ScIn2S4 (Imma, no. 74), neutral vacant indium site (VIn) (4-fold site), 28-atom host supercell
functional: HSE03
mean density of states in a window of roughly ±0.4 eV centred on E_F: 0.167 states/eV per atom

Sr2Cu3NiAs4 (P-4m2, no. 115), neutral vacant arsenic site (VAs) (site 2 of 3), 30-atom host supercell
functional: DFT (r2SCAN)
mean density of states in a window of roughly ±0.4 eV centred on E_F: 0.471 states/eV per atom

LaCu10In (Pmmm, no. 47), neutral vacant copper site (VCu) (site 5 of 5), 24-atom host supercell
functional: hybrid DFT (HSE06)
mean density of states in a window of roughly ±0.4 eV centred on E_F: 0.325 states/eV per atom

WNi4 (C2/m, no. 12)
functional: DFT (PBEsol)
mean density of states in a window of roughly ±0.4 eV centred on E_F: 1.437 states/eV per atom
spin polarization near E_F: -37.71 %
arithmetic mean of the Voigt and Reuss shear moduli: 57.08 GPa
Young's modulus (Voigt–Reuss–Hill average): 158.2 GPa
maximum site-projected spin moment: 0.563 μ_B
Poisson's ratio (Hill): 0.385
experiment: WNi4 (alloy, Fm-3m): Young's modulus 253 GPa (film, nanoindentation)